crystal	symmetry	expt.	method	volume [Å³ per atom]
cubic radium protactinium titanium oxide Ra2PaTiO6	Fm-3m	-	DFT (r2SCAN)	15.7
cubic intermetallic SrLaAuZn	F-43m	-	DFT (r2SCAN)	27.2
rhombohedral BiI4Sb3Sr8	R-3m	-	r2SCAN+rVV10	39.5
In3S4	R-3m	In3S4 (Fd-3m): volume 22.02 Å³/atom (diffraction)	r2SCAN+rVV10	22.2
rhombohedral intermetallic Ta2CrMn3	R-3m	-	DFT (r2SCAN)	13.9
trigonal silver platinum oxide AgPt2O6	P-31m	-	DFT (r2SCAN)	11.8
tetragonal nickel indium antimonide Ni9InSb2	P4/mmm	-	DFT (r2SCAN)	12.6
hexagonal niobium cobalt boride NbCoB4	P6/mmm	-	DFT (r2SCAN)	8.2
trigonal La3N8NpP2	P-3m1	-	DFT (r2SCAN)	13.9
hexagonal Lu2NS	P6_3/mmc	-	DFT (r2SCAN)	16.2
orthorhombic sodium lead plutonium fluoride Na2PbPuF8	Pmmm	-	DFT (r2SCAN)	14.7
rhombohedral barium gold germanide BaAu6Ge	R-3m	-	DFT (r2SCAN)	22.8